Computed values

MgGa₂Te₂Se₂ [C2, no. 5]; r²SCAN+rVV10; bulk modulus: 36 GPa
Zr₂NbC₃ [C2/m, no. 12]; r²SCAN; bulk modulus: 258 GPa
tantalum disilicide [Cmcm, no. 63]; r²SCAN; bulk modulus: 169 GPa [experiment: TaSi2 (P6422): bulk modulus 192.5 GPa (295 K, resonant ultrasound spectroscopy)]
Cu2ZnSiS4 [P-421m]; r²SCAN; bulk modulus: 86 GPa
CaRh₂Si₂ [I4/mmm, no. 139]; r²SCAN; bulk modulus: 131 GPa
Hf₃TaGaC₃ [R3m, no. 160]; r²SCAN; bulk modulus: 191 GPa
HfV(PO4)3 [R-3]; r²SCAN; bulk modulus: 60 GPa
LiCu₄Mg₉BeGa₅Te₂₀ [I4̄, no. 82]; r²SCAN+rVV10; bulk modulus: 45 GPa
ScHBr₂ [P6₃/mmc, no. 194]; r²SCAN; bulk modulus: 24 GPa
Zr₃AsN₃ [P6₃/mcm, no. 193]; r²SCAN; bulk modulus: 143 GPa
Li₂BaGeTe₄ [I4̄2m, no. 121]; r²SCAN+rVV10; bulk modulus: 29 GPa
Mg₃Ga₁₀Sn₃P₁₆ [P4̄3n, no. 218]; r²SCAN; bulk modulus: 77 GPa
lithium tungstate [I4̄2d, no. 122]; r²SCAN; bulk modulus: 52 GPa
W₃MoC₄ [Imm2, no. 44]; r²SCAN; bulk modulus: 394 GPa
HfZr₄N₅ [I4/m, no. 87]; r²SCAN; bulk modulus: 267 GPa
Sr₂MgCdAs₂Se [P6₃mc, no. 186]; r²SCAN; bulk modulus: 50 GPa
SrCuAl₃ [I4mm, no. 107]; r²SCAN; bulk modulus: 67 GPa
SnGe₄Si [P4₂/n, no. 86]; r²SCAN+rVV10; bulk modulus: 66 GPa
ScTi3Sn7SbO16 [P2/m]; r²SCAN; bulk modulus: 65 GPa
NaY₂CuSe₄ [Cmcm, no. 63]; r²SCAN; bulk modulus: 48 GPa
Mn₃Ta₇O₂₀ [Cmmm, no. 65]; r²SCAN; bulk modulus: 201 GPa
NaSrAs [P-62m]; r²SCAN; bulk modulus: 37 GPa
MgZn₂Cl₆ [Pmmn, no. 59]; r²SCAN+rVV10; bulk modulus: 20 GPa
BaCu₂O₄ [P2/m, no. 10]; r²SCAN; bulk modulus: 60 GPa